At the DFT-PBE level, FeNiSn₂ (#191) (under 3 GPa) shows a net magnetic moment of 0.42 μB per atom.

At the DFT-r2SCAN level, Hg₃ZnS₃Se (#6) shows a volume of 25.2 Å³ per atom.

At the DFT-PBE level, tetragonal SrZrO3 (I4/mcm) (-0.8% uniaxial strain along [001]) shows a lattice constant a of 5.828 Å, a lattice constant c of 8.336 Å, a density of 5.321 g/cm³, a mean distance to the nearest neighbour of 2.204 Å, a shortest distance from Sr to its first shell of neighbours of 2.626 Å and a longest distance from Sr to its first shell of neighbours of 2.914 Å. As measured, unstrained SrZrO3 (tetragonal perovskite, I4/mcm) has a density of 5.3 g/cm³ (1173 K, theoretical density). As measured, unstrained SrZrO3 (tetragonal, I4/mcm) has a = 5.85, c = 8.295 Å (high-temperature form, above 900 C).

At the PBE+U level, Na₂Mn₃SbO₈ (#159) shows a volume of 12.2 Å³ per atom.

According to PBE+U, Mg2IrNiO6 (P21/c) has a lattice constant a of 5.120 Å, a lattice constant b of 5.312 Å, a lattice constant c of 9.123 Å and a β of the conventional cell of 123.9 °.

According to DFT (LDA), trigonal Se (P3221) has a volume of 23.0 Å³ per atom. When it is measured, the volume is 26.10 Å³/atom (diffraction).

At the vdW-DF-cx level, Sn3GeO4 (Cm) (remark: doubtful: it includes the strain energy of another functional's geometry) shows a formation energy of -1.31 eV per atom.

At the DFT (LDA) level, Al₃NP₂ (#156) (remark: doubtful: the gap is so narrow that the bands may be crossed or inverted) shows a calculated band gap of 0.06 eV.